First-principles data

Zn2Hg2CdS5 (space group R3m, rhombohedral); vdW-DF; V/N: 25.5 Å3/atom
HfZr2TiN2 (space group Pm); MS1 (remark: doubtful: it includes the strain energy of another functional's geometry); formation energy: -1.26 eV per atom
Al3BP3As (space group Pmm2, orthorhombic), +0.75% equibiaxial strain in (001); DFT (r2SCAN); V/N: 18.8 Å3/atom
Ga3PdMg2 (space group Pmm2, orthorhombic); HSE12+SOC; calculated energy band gap: 0.00 eV
AlSc6N7 (space group I4/mmm, tetragonal); DFT (r2SCAN) (remark: without LO-TO splitting); highest-frequency Γ mode without LO–TO splitting: 810 cm-1
LaAsO4 (space group I41/a), at 1.5 GPa; HSE06+BSE (remark: doubtful); electron–hole binding energy of the lowest direct excitonic state: 0.801 eV; spectral position of the lowest-energy bright exciton: 5.618 eV; refractive index at 589 nm including excitonic effects: 1.973
Pt2Si (space group P4/nmm, tetragonal); DFT (r2SCAN); V/N: 15.0 Å3/atom [experiment: Pt2Si (I4/mmm): volume 15.49 Å³/atom (diffraction)]
Ta3TiC2Sn2 (space group P3m1); PBEsol+SOC (remark: doubtful: it includes the strain energy of another functional's geometry); formation energy: -0.53 eV per atom
CsRbLi2SnSe4 (space group P2); hybrid DFT (HSE06) (remark: without LO-TO splitting); highest-frequency Γ mode without LO–TO splitting: 352 cm-1
Mn2VTa3Ti4 (space group Amm2, orthorhombic); DFT (r2SCAN); B0: 171 GPa
V2TiWS8 (space group Pmm2); DFT (r2SCAN); magnetization M: 0.14 μB per atom
ScBaSe2F (space group P4/mmm, tetragonal); PET-MAD-S 1.6 (machine-learned potential); isotropic shear modulus μ (Hill approximation): 40.81 GPa; Young's modulus (Voigt–Reuss–Hill average): 100.3 GPa; elastic constant C11: 123.4 GPa; elastic constant C12: 31.43 GPa; elastic constant C13: 23.87 GPa; elastic constant C33: 151.5 GPa
NaCs2AsBr2Cl4 (space group I4/mmm, tetragonal); DFT-LDA; directional harmonic mean hole mass ⟨1/mh*⟩⁻¹: 2.368 mₑ; isotropic shear modulus μ (Hill approximation): 13.78 GPa; Young's modulus (Voigt–Reuss–Hill average): 35.33 GPa; Γ-point frequency of the computational cell's topmost phonon branch: 272.1 cm-1; ν (Hill average): 0.282; aggregate compressional wave velocity VP: 3.403 km s⁻¹
Al2Se5 (space group I4/m); AM05; electron band mass: 0.55 mₑ
SnHfPb2O6 (space group R3, rhombohedral); LAK; directional harmonic mean hole mass ⟨1/mh*⟩⁻¹: 0.763 mₑ
MoTi3Si2 (space group Fmm2, orthorhombic), uniaxial strain ε = +2% along [010]; MACE-MPA-0 (machine-learned potential); lowest zone-center optical phonon frequency (negative if imaginary): 104.2 cm-1